| compound | space group | case | theory | remark | result | expt. |
|---|---|---|---|---|---|---|
| ScNbO4 | C2/c, no. 15 | (010) facet, 15.7 Å film | PBEsol | doubtful: the cells may differ in a second way, such as a distortion that only some of them made, so their differences needn't come from the stated change | γ_surf 1.15 J m⁻² | - |
| Au9CuIn2 | P4/mmm | Pt substituting for Au (site 3 of 4), 1 in 18 | HSE06 | - | N(E) within ~0.4 eV of EF 0.249 states/eV per atom | - |
| Co2Ga2Sn | P-3m1, no. 164 | (0001) facet, 9.7 Å film | r2SCAN+rVV10 | - | N(E) within ~0.2 eV of EF 0.698 states/eV per atom | - |
| Cu2ZnI4 | I-42m | neutral Cu interstitial, 35-atom cell | r2SCAN | - | calculated largest spacing between adjacent energy levels near the Fermi level 1.535 eV; calculated gap between the highest occupied and lowest unoccupied levels 0.000 eV | Cu2ZnI4 (I-42m): band gap = 3.1 eV (film, optical absorption) |
| Mg2HfO4 | C2/m, no. 12 | (100) facet, 5.3 Å film | rev-vdW-DF2 | - | electron affinity (EA) 2.42 eV | - |
| SrAs | P-6m2 | (11-20) surface, 7.2 Å film | optB88-vdW | doubtful: it includes the strain energy of another functional's geometry | γ_surf 0.97 J m⁻² | - |
| Rb3AuSn4 | Pmmn, no. 59 | (100) facet, 10.6 Å film | HSE06 | - | calculated energy gap 0.40 eV | - |
| Ta5Sb4 | I4/m, no. 87 | (001) facet, 3.5 Å film | PET-OMat-S (machine-learned potential) | - | γ_surf 1.47 J m⁻² | - |
| HfZrAs2S2 | Imm2 | (100) surface, 7.1 Å film | r2SCAN+SOC | - | N(E) within ~0.2 eV of EF 0.247 states/eV per atom | - |
| Ca6SnSiO2 | Fm-3m, no. 225 | - | SevenNet-l3i5 (machine-learned potential) | - | polycrystalline transverse sound velocity 3.341 km/s; θD from elastic constants 394.9 K | - |
| SrRu2O6 | P-31m, no. 162 | Ir dopant on a Ru site, 1 in 6 | PBEsol | - | calculated gap between the highest occupied and lowest unoccupied levels 0.076 eV | - |
| Fe13Ge3 | Pm-3m | Co substituting for Ge, 1 in 6 | r2SCAN+rVV10 | - | substitution energy -0.45 eV | - |